Simulation summary

[Boltzmann equation in r2SCAN] K4ZrTe4 (space group P21/c, monoclinic), temperature: 300: mean width of the phonons, as a share of their frequency, in r2SCAN at 300 K = 12.4 %
[AMSET without the carriers' screening of phonons (r2SCAN's bands fitted to HSE06's, with spin-orbit coupling)] HgTe6 (space group C2): mobility of electrons at 300 K by AMSET = 58 cm²/(V s), peak power factor with electrons at 300 K by AMSET = 16.8 μW/(cm K²), Seebeck coefficient with 10¹⁹ electrons per cm³ at 300 K by AMSET = -273 μV/K, peak figure of merit with electrons at 300 K for an assumed lattice = 0.29, mobility of electrons at 300 K by AMSET along the second-best axis = 72 cm²/(V s), rate at which polar phonons scatter electrons in the pure crystal at 300 K = 34.4 per ps
[r2SCAN+rVV10] Na2GeBrCl3 (space group Cm): volume = 25.6 Å³ per atom
[HSE06] Al2SbAs (space group I-42d, tetragonal): net moment = 0.00 μB per atom
[r2SCAN] NbTcSi (space group P-62m, hexagonal): volume = 14.8 Å³ per atom
[r2SCAN] CdSbP (space group P41212, tetragonal), temperature: 300: lattice thermal conductivity in its best direction at 300 K by the Boltzmann equation in r2SCAN = 3.85 W/(m K), mean lattice thermal conductivity with one isotope of each element at 300 K by the Boltzmann equation in r2SCAN = 3.85 W/(m K), share of the heat-carrying phonons' scattering that is by four-phonon collisions at 300 K by the Boltzmann equation in r2SCAN = 8.5 %, free path beyond which half of the heat is carried at 300 K by the Boltzmann equation in r2SCAN = 228.3 nm, lattice thermal conductivity along a at 300 K by the Boltzmann equation in r2SCAN = 3.85 W/(m K), lattice thermal conductivity along b at 300 K by the Boltzmann equation in r2SCAN = 3.85 W/(m K)
[r2SCAN] Ca2CdBi2 (space group Pm), temperature: 300: share of the heat-carrying phonons' scattering that is by four-phonon collisions at 300 K by the Boltzmann equation in r2SCAN = 11.0 %, free path beyond which half of the heat is carried at 300 K by the Boltzmann equation in r2SCAN = 20.5 nm
[AMSET without the carriers' screening of phonons (r2SCAN's bands fitted to HSE06's, with spin-orbit coupling)] LiTaI6 (space group R-3, rhombohedral), temperature: 900, bands: hse06, carriers: holes, doping: 19: Seebeck coefficient with 10¹⁹ holes per cm³ at 900 K by AMSET = 417 μV/K, peak power factor with holes at 900 K by AMSET = 4.9 μW/(cm K²), peak power factor with holes at 900 K by AMSET along the best axis = 5.1 μW/(cm K²), ratio of the best axis's peak power factor with holes at 900 K by AMSET to the worst axis's at that doping = 1.0, peak figure of merit with holes at 900 K for an assumed lattice = 0.34
[G0W0 from r2SCAN] Nb3AlC2 (space group P63/mmc, hexagonal): lifetime of electrons at 2 eV by G0W0 = 8.7 fs, inelastic mean free path of electrons at 2 eV by G0W0 = 3.1 nm, inelastic mean free path of electrons at 5 eV by G0W0 = 0.7 nm, lifetime of holes at 2 eV by G0W0 = 10.6 fs, inelastic mean free path of holes at 2 eV by G0W0 = 3.4 nm
[r2SCAN+U] spinel nickel germanate: density = 6.03 g/cm³, energy above competing phases = -49 meV/atom
[r2SCAN] BaSrBiZnO6 (space group F-43m, cubic): spin polarisation of the current, negative for the minority spin = -50 %, lowest plasma frequency of any direction = 2.56 eV, highest plasma frequency of any direction = 2.56 eV, resistivity times mean free path = 20.2 10⁻¹⁶ Ω m², resistivity times mean free path, along the best axis = 20.2 10⁻¹⁶ Ω m², resistivity times mean free path, along the worst axis = 20.2 10⁻¹⁶ Ω m²
[HSE06] Li4TaNb3O12 (space group R3, rhombohedral): calculated band gap = 5.13 eV [experimental value: LiNb0.75Ta0.25O3 (alloy, R3c): band gap 4.1 eV (diffuse reflectance)]